Calculated properties

MgCu2Zn3 in Cmmm, no. 65 by r2SCAN+SOC -> DOS within ~0.4 eV of EF 0.274 states/eV per atom
Cs2SrCdCl6 in Fm-3m, no. 225 by r2SCAN meta-GGA -> formation energy -2.22 eV atom⁻¹
Ga4AsSb3 in Pmm2, no. 25 by r2SCAN meta-GGA -> lowest ω_opt(Γ) (< 0 if imaginary) 56.15 cm-1, orientation-averaged phonon thermal conductivity at 300 K 21.65 W/(m K), lattice thermal conductivity (κxx + κyy + κzz)/3 at 300 K with one isotope per element 22.04 W/(m K) [measured: GaAs0.25Sb0.75 (alloy, F-43m): thermal conductivity = 0.058 W/(cm K) (ceramic, 300 K, total, hot pressed)]
HfRuCoAl in F-43m, no. 216 by DFT-LDA (remark: without LO-TO splitting) -> highest optical phonon frequency at Γ 304 cm-1
Mg2Cd3Se5 in I-4m2, no. 119 by DFT (PBEsol) -> calculated bandgap 1.20 eV
SrSi2 in P-3m1 by vdW-DF-C09 -> average volume per atom 23.1 Å^3/atom [measured: SrSi2 (P4332): volume = 23.26 Å³/atom (diffraction)]
ZrScAg8 in P4/m, no. 83 by MACE-MPA-0 (machine-learned potential) (remark: without LO-TO splitting) -> highest optical phonon frequency at Γ 176 cm-1
1T-SnSe2 in P-3m1, +3% biaxial strain in the (0001) plane by r2SCAN+D3(BJ) (remark: without LO-TO splitting) -> highest optical phonon frequency at Γ 236 cm-1
SrCu2GeP in I4mm, no. 107, cell parameters taken from SrPd2GeP by r2SCAN meta-GGA -> phonon-limited in-plane resistivity ρab at 300 K 29.71 micro-ohm cm, c-axis resistivity due to electron-phonon scattering at 300 K 29.81 micro-ohm cm, electron-phonon interaction constant lambda 0.466, average distance an electron travels between collisions at 300 K 7.050 nm
Si2S3O in C2, no. 5, under biaxial strain of +1% in the (010) plane by PET-OMAD-S (machine-learned potential) -> average volume per atom 20.7 Å^3/atom
ZrTaGaC in P-3m1, no. 164 by HSE06 hybrid DFT -> average volume per atom 15.4 Å^3/atom
NaSnBr3 in Cmc21, no. 36, under biaxial strain of +0.5% in the (010) plane by rVV10 -> lowest ω_opt(Γ) (< 0 if imaginary) 27.93 cm-1
TiNbV2N4 in P3m1 by optB88-vdW -> DOS within ~0.2 eV of EF 0.492 states/eV per atom
Lu3FeSb in Pm-3m by DFT (PBEsol) -> average volume per atom 23.9 Å^3/atom
Cs2K2Cu3Ag in Pmm2 by HSEsol+SOC -> average volume per atom 37.2 Å^3/atom
ZnCN2 in R-3m by HSE06+BSE -> electron–hole binding energy of the lowest direct excitonic state 0.538 eV, 589 nm refractive index with excitonic contributions included 2.202